Simulation summary

orthorhombic MoSnS$_{4}$ in Pmmn, no. 59 by LDA -> mean density of states in a window of roughly ±0.4 eV centred on E$_{F}$ 0.402 states/eV per atom
tetragonal BaMgPb in P4/nmm, no. 129 by PET-OMat-S (machine-learned potential) -> average volume per atom 35.0 Å^3/atom
SrNiP6 in C2/m by r2SCAN -> average volume per atom 20.0 Å^3/atom
CaIrAl4Si2 in P4/mmm, +1.2% shear strain between [100] and [001] by SOGGA -> mean density of states in a window of roughly ±0.2 eV centred on E$_{F}$ 0.201 states/eV per atom, total energy per atom referenced to zero strain 0.491 meV/atom, τ 0.736 GPa
tetragonal Cs$_{2}$MgH$_{4}$ in I4/mmm, no. 139 by AM05 -> elastic tensor component C$_{33}$ 22.47 GPa, elastic tensor component C$_{44}$ 8.20 GPa, Poisson's ratio (Hill) 0.170, longitudinal sound velocity v$_{l}$ (polycrystalline) 3.002 km s⁻¹, S-wave velocity of the polycrystalline material 1.893 km s⁻¹, Debye temperature from elastic wave velocities 229.5 K
hexagonal lithium antimonide by PBE0@PBE -> computed E$_{g}$ (direct) 3.118 eV; vs experiment: Li3Sb (Fm-3m): smallest direct gap = 3.1 eV (film, optical)
orthorhombic Ga$_{3}$AlNP$_{3}$ in Pmm2, no. 25 by GFN1-xTB (tight binding) -> lowest optical-branch frequency at the BZ center (negative for an imaginary mode) 77.11 cm-1
rhombohedral Hf$_{2}$ReMn$_{3}$ in R$\bar{3}$m, no. 166 by MACE-MPA-0 (machine-learned potential) -> lowest optical-branch frequency at the BZ center (negative for an imaginary mode) 69.81 cm-1
KAlSe2 in I4/mcm, +1.2% biaxial strain in the (001) plane by HSE06+BSE -> median optical excitation energy 5.880 eV
Zn₄CuCaBaGe₃ in P4̄m2, no. 115 by PBEsol -> average volume per atom 19.2 Å^3/atom
GaAl2As3 in P3m1, +1.2% biaxial strain in the (0001) plane by PBEsol -> m$_{e}$* 0.07 m0
monoclinic Tl$_{4}$RuO$_{4}$ in C2/m, no. 12 by PBEsol -> average volume per atom 19.1 Å^3/atom
monoclinic C$_{8}$H$_{8}$I$_{4}$ in P2$_{1}$/c, no. 14, +3% [010] uniaxial strain by r2SCAN+D3(BJ) -> computed E$_{g}$ (direct) 2.755 eV
cubic Mn$_{2}$FeSi in F$\bar{4}$3m, no. 216 by OFR2 (remark: doubtful) -> average volume per atom 10.6 Å^3/atom
rhombohedral MgGa$_{2}$GeO$_{6}$ in R$\bar{3}$, no. 148 by r2SCAN -> E$_{f}$ -2.19 eV per atom
orthorhombic ordered InP$_{0.25}$As$_{0.25}$Sb$_{0.5}$ in Aem2, no. 39 by r2SCANh (remark: doubtful: it includes the strain energy of another functional's geometry) -> ΔE vs. I$\bar{4}$2m order -15.66 meV/atom